First-principles data

PbTeO3 in P41 by hybrid DFT (HSE06) → calculated smallest direct band-gap energy E_g,dir 4.13 eV, calculated E_g (with SOC) 3.62 eV
AlI₃Cl₆ in C2/c by hybrid DFT (HSE06) → calculated smallest direct band-gap energy E_g,dir 2.65 eV
ScSeS in P-1 by hybrid DFT (HSE06) → calculated smallest direct band-gap energy E_g,dir 1.99 eV
NiVO₄ in C2/c by hybrid DFT (HSE06) → calculated smallest direct band-gap energy E_g,dir 2.04 eV
CdGa4Sb4S in I-4 by hybrid DFT (HSE06) → calculated smallest direct band-gap energy E_g,dir 0.65 eV, calculated E_g (with SOC) 0.47 eV
smithsonite (zinc(II) carbonate) by HSEsol → calculated smallest direct band-gap energy E_g,dir 6.84 eV, calculated density 4.56 g/cm³, energy relative to competing phases -150 meV atom⁻¹; vs measured: density = 4398 kg/m³ (trigonal, 298 K)
Cd₂ZnO₃ in Imm2 by hybrid DFT (HSE06) → calculated smallest direct band-gap energy E_g,dir 1.27 eV, calculated E_g (with SOC) 1.27 eV, calculated density 6.37 g/cm³, energy relative to competing phases 40 meV atom⁻¹
OsSbTe in P2₁/c by r2SCANh → calculated smallest direct band-gap energy E_g,dir 1.81 eV, calculated E_g (with SOC) 1.42 eV, calculated density 10.96 g/cm³, energy relative to competing phases -12 meV atom⁻¹; vs measured: density = 10.96 g/cm³ (arsenopyrite type, 298 K, X-ray density)
Sr3Ga3N5 in P-1 by hybrid DFT (HSE06) → calculated smallest direct band-gap energy E_g,dir 2.55 eV, calculated E_g (with SOC) 2.55 eV
Ba5Nb4O15 in P-3m1 by hybrid DFT (HSE06) → calculated smallest direct band-gap energy E_g,dir 4.16 eV; vs measured: smallest direct gap = 3.9 eV (powder, diffuse reflectance)
KLaO2 in R-3m by hybrid DFT (HSE06) → calculated smallest direct band-gap energy E_g,dir 5.23 eV, calculated E_g (with SOC) 5.15 eV
zinc blende ZnTe by HSE06+D3 → calculated smallest direct band-gap energy E_g,dir 2.43 eV, calculated density 5.81 g/cm³, energy relative to competing phases -322 meV atom⁻¹; vs measured: band gap = 2.25 eV (sphalerite, at Γ), density = 5.639 g/cm³ (zincblende)